According to r²SCAN, GaO4Ta in Cmmm, No. 65 (+2% [010] uniaxial strain) has a volume per atom of 11.1 Å³ per atom.
At the r²SCAN level, C4Hf2Ta3V in C2, No. 5 shows a volume per atom of 13.3 Å³ per atom.
According to PET-OMAD-S (machine-learned potential), As4BeGe2Mg in I-4, No. 82 has a volume per atom of 22.1 Å³ per atom.
According to r²SCAN+D3(BJ), O4SiZr in I41/amd, No. 141 has a volume per atom of 10.9 Å³ per atom. In the lab, O4SiZr (I41/amd) shows a volume of 10.99 Å³/atom (diffraction).
At the r²SCAN level, CN2Zr3 in Cm, No. 8 shows a volume per atom of 12.7 Å³ per atom.
At the MACE-MPA-0+D3(BJ) (machine-learned potential) level, ordered Mg0.5Cd0.25Zn0.25O in I-42m, No. 121 (biaxially strained by +2.4% in the (001) plane) shows a volume per atom of 13.0 Å³ per atom.
At the MACE-MPA-0+D3(BJ) (machine-learned potential) level, HgZn2S2Se in Cm shows a volume per atom of 22.4 Å³ per atom.
According to r²SCAN, KNaO4Os in I-4, No. 82 has a volume per atom of 19.2 Å³ per atom.
According to r²SCAN, B4 MgO has a volume per atom of 11.7 Å³ per atom. As measured, MgO (Fm-3m) has a volume of 9.34 Å³/atom (diffraction).
According to rVV10, AsSCl in P21/m has a volume per atom of 23.7 Å³ per atom.
At the r²SCAN level, Cu4InLa in F-43m, No. 216 (biaxially strained by -2% in the (001) plane) shows a volume per atom of 16.4 Å³ per atom.
According to r²SCAN, Ni9GaGe2 in P-3m1 has a volume per atom of 11.0 Å³ per atom.
At the PBEsol level, Mo3Si4 in I4/mmm shows a volume per atom of 13.6 Å³ per atom.
At the r²SCAN+rVV10 level, RbHg2InSe4 in I222 shows a volume per atom of 31.1 Å³ per atom.
At the GFN1-xTB (tight binding) level, ordered Sn0.25Ge0.75 in Cm, No. 8 shows a volume per atom of 26.0 Å³ per atom.
At the PBEsol level, OZn (-0.5% [1-100] uniaxial strain) shows a volume per atom of 11.8 Å³ per atom. Experiment gives unstrained OZn (P63mc) a volume of 11.80 Å³/atom (diffraction).